DFT results

Compound & Symmetry & Case & Functional & Result & experiment \\
\hline
trigonal Al$_{3}$As$_{4}$In$_{3}$Sb$_{2}$ & P3m1 & -2% biaxial strain in the (11-20) plane & GLLB-SC & computed smallest direct gap 0.649 eV & - \\
rhombohedral CuS$_{2}$Y & R$\bar{3}$m & - & r²SCAN & computed smallest direct gap 2.578 eV & - \\
HfPtO4 & I41md & - & DD-RSH-CAM & computed smallest direct gap 3.658 eV & - \\
trigonal F$_{2}$O$_{6}$P$_{2}$Ti & P$\bar{3}$m1 & +1.5% biaxial strain in the (0001) plane & DD-RSH-CAM & computed smallest direct gap 6.515 eV & - \\
orthorhombic InO$_{3}$Y & - & -1.5% biaxial strain in the (001) plane & HSE06 & computed smallest direct gap 4.417 eV; energy relative to the unstrained cell 5.175 meV/atom; mean in-plane stress, positive in tension -4.359 GPa & - \\
orthorhombic Cl$_{5}$SbSr$_{4}$ & Immm & - & GW (G0W0 from r²SCAN) & computed smallest direct gap 2.884 eV & - \\
monoclinic AlGaN$_{2}$ & Cm & +1.5% uniaxial strain along [100] & HSE06 & computed smallest direct gap 4.192 eV & - \\
tetragonal BiI$_{2}$LaO$_{2}$ & P4mm & - & HSE06+D3(BJ) & computed smallest direct gap 2.807 eV; hole mass (harmonic mean over directions) 0.675 m_e; shear modulus (Hill average) 26.01 GPa; Young's modulus (Hill average) 64.22 GPa; elastic constant C11 117.0 GPa; elastic constant C12 39.69 GPa & - \\
tetragonal Al$_{3}$P$_{2}$Sb & I$\bar{4}$m2 & +2% biaxial strain in the (001) plane & HSEsol & computed smallest direct gap 1.775 eV & - \\
tetragonal In$_{2}$Se$_{4}$Zn & P$\bar{4}$2m & +2% biaxial strain in the (001) plane, other dimensions held & HSE06 & computed smallest direct gap 1.700 eV; energy relative to the unstrained cell 5.687 meV/atom; mean in-plane stress, positive in tension 1.578 GPa & unstrained In2Se4Zn (alloy, I-42m): smallest direct gap = 1.82 eV \\
monoclinic Au$_{2}$CaGeSe$_{2}$Te$_{2}$ & C2 & on the lattice of Au2CaSiSe2Te2 & HSE06 & computed smallest direct gap 0.216 eV & - \\
GaAl3N4 & C2/m & -3% biaxial strain in the (001) plane, other dimensions held & r²SCAN & computed smallest direct gap 4.959 eV & Al0.75Ga0.25N (alloy, wurtzite, P63mc): band gap = 5.25 eV (film, 300 K, deep-UV photoluminescence) \\